DFT results

Compound; Space group; System; Theory; Remark; Result; measured
SbTaC2; R3m; -; r²SCAN+rVV10; -; volume 18.7 Å³ per atom; -
Hf5Al2C3; R-3m; at 8 GPa; DFT (r2SCAN); -; mean density of states in a window of roughly ±0.2 eV centred on E_F 0.256 states/eV per atom; -
AlPtCu2; P2/m; -; DFT-PBE; without LO-TO splitting; highest optical phonon frequency at Γ 310 cm⁻¹; -
ordered GeS0.125Se0.875; Cm; +2.4% biaxial strain in the (001) plane; HSE06@PBE; -; calculated minimum direct band gap 1.571 eV; -
Ga2AlP3; P3m1; -; PET-MAD-S 1.6+D3(BJ) (machine-learned potential); -; "elastic stiffness constant C44 43.04 GPa; ν (Hill average) 0.251; empirical Vickers hardness estimate 7.414 GPa; longitudinal wave speed c_L in a polycrystal 6.416 km s⁻¹; S-wave velocity of the polycrystalline material 3.702 km s⁻¹; Θ_D (elastic) 450.5 K"; -
FePd6Au; P4/mmm; +1% biaxial strain in the (110) plane; DFT-PBE; -; volume 15.5 Å³ per atom; -
CoCuSi2; Pmn21; -; MACE-MPA-0 (machine-learned potential); -; volume 12.5 Å³ per atom; -
La3PrO4Cl4; I4mm; -; DFT-PBE; -; formation energy from the elements -3.17 eV/atom; -
NbTiSiGe; Pmmm; on the lattice of ZrTiSiGe; DFT-PBE; doubtful; mean magnitude of the group velocity on the Fermi surface 4.210 10⁵ m/s; -
HfSe2; Pa-3; -; DFT (r2SCAN); doubtful: it includes the strain energy of another functional's geometry; energy relative to the 1T phase 311.5 meV per atom; -
ordered Ti0.5Zr0.5O2; Pc; -; PBE+U; -; calculated band gap E_g 3.16 eV; Ti0.5Zr0.5O2 (alloy, Pbcn): band gap 3.65 eV (diffuse reflectance at room temperature)
MoSiC2; P3m1; at 12 GPa; PET-MAD-S 1.6 (machine-learned potential); -; volume 10.9 Å³ per atom; -